How well do first-principles methods describe Ca2BN2Cl (Pnma)?

Volume
- calculated, r2SCAN: 16.95 Å³/atom
- calculated, PET-OMat-S (machine-learned potential): 17.3 Å³/atom
- calculated, PBEsol: 16.59 Å³/atom
- experiment: 16.94 Å³/atom (diffraction)

Band gap
- calculated, r2SCAN: 3.89 eV
- calculated, PBEsol: 3.36 eV
- calculated, DD-RSH-CAM: 5.73 eV
- calculated, HSE06: 4.56 eV
- calculated, optB88-vdW: 3.47 eV
- calculated, TASK: 5.34 eV
- experiment: 3.99 eV (powder, diffuse reflectance)